First-principles data

1. CdIn2P4Sn (space group I-4, tetragonal): r2SCAN+rVV10 calculated band gap 0.8 eV
2. BeSb2 (space group P4_12_12, tetragonal): HSE06 hybrid DFT calculated band gap 1.2 eV
3. MoO2F2 (molybdenum difluoride dioxide) (space group R3c, rhombohedral): evGW0 calculated band gap 6.5 eV
4. GaInMg2N4Sr (space group P4_2/m, tetragonal): HSE06 hybrid DFT calculated band gap 2.2 eV
5. O9Ta2V4 (space group P-3c1, trigonal): HSE06 hybrid DFT calculated band gap 1.8 eV
6. AlITe (space group Pnma, orthorhombic): HSE06 hybrid DFT calculated band gap 2.3 eV
7. ordered Ga0.5Al1.5O3 (space group R3, rhombohedral): r2SCAN meta-GGA calculated band gap 5.8 eV [expt.: Ga0.5Al1.5O3 (alloy, R-3c): band gap = 7.88 eV (film, XPS energy-loss onset)]
8. Mg5Fe(CO3)6 (space group P-3): HSE06 hybrid DFT calculated band gap 4.0 eV
9. TaBO4 (space group I41/amd): DD-RSH-CAM with spin-orbit coupling calculated band gap 6.3 eV
10. BaCaF6La2O2 (space group Pmma, orthorhombic): HSE06 hybrid DFT calculated band gap 6.0 eV
11. BaGaAlO4 (space group P21): HSE06 hybrid DFT calculated band gap 5.4 eV
12. Ba2O12Rb3ReSiW (space group P-1, triclinic): r2SCAN0 calculated band gap 3.8 eV
13. B4ScW (space group Pbam, orthorhombic): HSE06 hybrid DFT calculated band gap 0.3 eV
14. vacancy-ordered double perovskite rubidium hexachlorotitanate: HSE06 hybrid DFT calculated band gap 3.5 eV
15. Li3TaTe4 (space group P-43m, cubic): r2SCAN+rVV10 calculated band gap 1.9 eV
16. Li2N2W (space group R3m, rhombohedral): HSE06 hybrid DFT calculated band gap 0.0 eV
17. Ba2AlNbO6 (space group Fm-3m): HSE06 hybrid DFT calculated band gap 4.6 eV
18. Cu2Ga2S3Se (space group C2, monoclinic): TASK calculated band gap 1.7 eV [expt.: CuGaS1.5Se0.5 (alloy, I-42d): optical gap = 2.14 eV (temperature not clearly stated, probably 77 K, absorption)]
19. CoFeNiP4Si2 (space group P-1, triclinic): r2SCAN meta-GGA calculated band gap 0.0 eV
20. C2Cl2Hf2NSc2 (space group P-3m1, trigonal): r2SCAN meta-GGA calculated band gap 0.0 eV
21. (ClF2)(AsF6) (space group C2/c): HSE06 hybrid DFT calculated band gap 5.7 eV
22. Fe3MnSi4 (space group R3, rhombohedral): r2SCAN meta-GGA calculated band gap 0.0 eV
23. CaAu2O6 (space group P-31m): HSE06 hybrid DFT calculated band gap 2.7 eV
24. ORb4 (space group Cmmm, orthorhombic): optB86b-vdW calculated band gap 0.0 eV